According to PBEsol, NiCu2 [Fm-3m, no. 225] has a speed of sound (longitudinal, polycrystalline) of 4.317 km s⁻¹, a speed of sound (shear waves, polycrystal) of 0.992 km s⁻¹ and a Debye temperature from elastic constants of 143.2 K.
According to MACE-MPA-0 (machine-learned potential), LiMg2Zn [Fm-3m, no. 225] (at the lattice parameters of LiMg2Hg) has a speed of sound (longitudinal, polycrystalline) of 4.117 km s⁻¹, a speed of sound (shear waves, polycrystal) of 2.439 km s⁻¹ and a Debye temperature from elastic constants of 299.1 K.
According to PBEsol, CoCuAl [P3m1] has a speed of sound (longitudinal, polycrystalline) of 5.763 km s⁻¹, a speed of sound (shear waves, polycrystal) of 2.932 km s⁻¹ and a Debye temperature from elastic constants of 428.0 K.
According to PBEsol, L12 NiAu3 has a speed of sound (longitudinal, polycrystalline) of 3.591 km s⁻¹, a speed of sound (shear waves, polycrystal) of 1.341 km s⁻¹ and a Debye temperature from elastic constants of 182.2 K.
According to SevenNet-0 (machine-learned potential), InFeO3 [Pm-3m, no. 221] has a speed of sound (longitudinal, polycrystalline) of 5.241 km s⁻¹, a speed of sound (shear waves, polycrystal) of 2.453 km s⁻¹ and a Debye temperature from elastic constants of 365.4 K.
According to r²SCAN, zinc-blende SiGe [F-43m] has a speed of sound (longitudinal, polycrystalline) of 6.598 km s⁻¹, a speed of sound (shear waves, polycrystal) of 4.016 km s⁻¹ and a Debye temperature from elastic constants of 475.8 K.
At the PBE level, LaPd3Se4 [Pm-3n] (remark: doubtful) shows a speed of sound (longitudinal, polycrystalline) of 4.070 km s⁻¹, a speed of sound (shear waves, polycrystal) of 1.868 km s⁻¹ and a Debye temperature from elastic constants of 221.8 K.
At the MACE-MPA-0 (machine-learned potential) level, zinc-blende CdSe shows a speed of sound (longitudinal, polycrystalline) of 3.250 km s⁻¹, a speed of sound (shear waves, polycrystal) of 1.543 km s⁻¹ and a Debye temperature from elastic constants of 165.8 K. Experimentally, CdSe (P63mc) has a longitudinal speed of sound of 3.86 km/s (single crystal, 300 K, piezoelectrically active mode) and a Debye temperature of 181 K. Experimentally, CdSe (hexagonal, class 6mm, P63mc) has a transverse speed of sound of 1540 m/s (piezoelectrically stiffened shear mode v4D).
At the GFN1-xTB (tight binding) level, ordered In0.25Ga0.75N [Pm-3m, no. 221] shows a speed of sound (longitudinal, polycrystalline) of 5.524 km s⁻¹, a speed of sound (shear waves, polycrystal) of 3.149 km s⁻¹ and a Debye temperature from elastic constants of 457.7 K.
According to PBEsol, ordered Sn0.25Si0.75C [Pmm2, no. 25] has a speed of sound (longitudinal, polycrystalline) of 9.397 km s⁻¹, a speed of sound (shear waves, polycrystal) of 5.782 km s⁻¹ and a Debye temperature from elastic constants of 839.4 K.
At the PBEsol level, ordered AlP0.375As0.625 [Pm, no. 6] shows a speed of sound (longitudinal, polycrystalline) of 6.420 km s⁻¹, a speed of sound (shear waves, polycrystal) of 3.592 km s⁻¹ and a Debye temperature from elastic constants of 425.1 K.
At the MACE-MPA-0 (machine-learned potential) level, AuCu3-type ScGa3 shows a speed of sound (longitudinal, polycrystalline) of 4.860 km s⁻¹, a speed of sound (shear waves, polycrystal) of 2.681 km s⁻¹ and a Debye temperature from elastic constants of 342.2 K.
According to GFN1-xTB (tight binding), rock-salt InN [Fm-3m, no. 225] has a speed of sound (longitudinal, polycrystalline) of 5.438 km s⁻¹, a speed of sound (shear waves, polycrystal) of 3.110 km s⁻¹ and a Debye temperature from elastic constants of 423.2 K. In the lab, InN (P63mc) shows a Debye temperature of 660 K (298 K).
According to CHGNet 0.3.0 (machine-learned potential), B1 CdS has a speed of sound (longitudinal, polycrystalline) of 4.094 km s⁻¹, a speed of sound (shear waves, polycrystal) of 1.661 km s⁻¹ and a Debye temperature from elastic constants of 203.5 K. As measured, CdS (P63mc) has a longitudinal speed of sound of 4.5 km/s (300 K) and a Debye temperature of 219 K. As measured, CdS (wurtzite, P63mc) has a transverse speed of sound of 1.84 km/s.
According to SevenNet-0+D3(BJ) (machine-learned potential), LiBaCl3 [Pm-3m, no. 221] has a speed of sound (longitudinal, polycrystalline) of 4.219 km s⁻¹, a speed of sound (shear waves, polycrystal) of 2.276 km s⁻¹ and a Debye temperature from elastic constants of 266.1 K.
At the MACE-MPA-0 (machine-learned potential) level, trigonal Te [P3121] (remark: doubtful: it relaxed to a cell whose proportions differ from the given one's by over 8%) shows a speed of sound (longitudinal, polycrystalline) of 2.914 km s⁻¹, a speed of sound (shear waves, polycrystal) of 1.242 km s⁻¹ and a Debye temperature from elastic constants of 130.8 K. In the lab, it shows a longitudinal speed of sound of 2610 m/s (hexagonal, 293 K), a transverse speed of sound of 1.41 km/s (polycrystal, 98% dense, ultrasonic pulse-echo) and a Debye temperature of 153 K (low temperature limit).
At the SCC-DFTB (tight binding) level, hcp Ag [P63/mmc, no. 194] (relaxed from hcp) shows a speed of sound (longitudinal, polycrystalline) of 3.752 km s⁻¹, a speed of sound (shear waves, polycrystal) of 1.395 km s⁻¹ and a Debye temperature from elastic constants of 175.8 K. Experiment gives Ag (856-layer polytype, Fm-3m) a Debye temperature of 215 K (calorimetric, from temperature where cv = 2.856R). Experiment gives Ag (Fm-3m) a transverse speed of sound of 1.6 km/s (isotropic). Experiment gives Ag (fcc) a longitudinal speed of sound of 3650 m/s, or 3.65 km/s (mode not stated in source).
According to PET-OMat-S (machine-learned potential), B1 PbTe has a speed of sound (longitudinal, polycrystalline) of 2.788 km s⁻¹, a speed of sound (shear waves, polycrystal) of 1.502 km s⁻¹ and a Debye temperature from elastic constants of 151.9 K. When PbTe (Fm-3m) is measured, the longitudinal speed of sound is 2910 m/s (rock-salt, ultrasonic), the transverse speed of sound is 1610 m/s (300 K, ultrasonic pulse-echo) and the Debye temperature is 125 K (cubic, single crystal).
According to CHGNet 0.3.0 (machine-learned potential), half-Heusler ScNiSb [F-43m] has a speed of sound (longitudinal, polycrystalline) of 3.623 km s⁻¹, a speed of sound (shear waves, polycrystal) of 1.071 km s⁻¹ and a Debye temperature from elastic constants of 135.7 K.
According to PET-OMAD-S (machine-learned potential), Zr5SiN8 [F-43m, no. 216] has a speed of sound (longitudinal, polycrystalline) of 7.950 km s⁻¹, a speed of sound (shear waves, polycrystal) of 4.267 km s⁻¹ and a Debye temperature from elastic constants of 610.9 K.
According to PBEsol+D3(BJ), Mg3ZnSe4 [Pm-3m] has a speed of sound (longitudinal, polycrystalline) of 5.271 km s⁻¹, a speed of sound (shear waves, polycrystal) of 3.100 km s⁻¹ and a Debye temperature from elastic constants of 383.6 K.
According to SevenNet-l3i5 (machine-learned potential), SrPbTi2O6 [Fm-3m, no. 225] has a speed of sound (longitudinal, polycrystalline) of 6.678 km s⁻¹, a speed of sound (shear waves, polycrystal) of 3.776 km s⁻¹ and a Debye temperature from elastic constants of 540.5 K.
According to PBE, fcc Cu (remark: doubtful) has a speed of sound (longitudinal, polycrystalline) of 4.893 km s⁻¹, a speed of sound (shear waves, polycrystal) of 2.428 km s⁻¹ and a Debye temperature from elastic constants of 355.1 K. Measurements on Cu (Fm-3m) find a longitudinal speed of sound of 4.7 km/s (polycrystal, 293 K), a transverse speed of sound of 2.25 km/s (torsion wave in bar) and a Debye temperature of 343 K (calorimetric, low temperature).
At the CHGNet 0.3.0 (machine-learned potential) level, L12 PdAu3 [Pm-3m] shows a speed of sound (longitudinal, polycrystalline) of 3.138 km s⁻¹, a speed of sound (shear waves, polycrystal) of 0.908 km s⁻¹ and a Debye temperature from elastic constants of 119.0 K.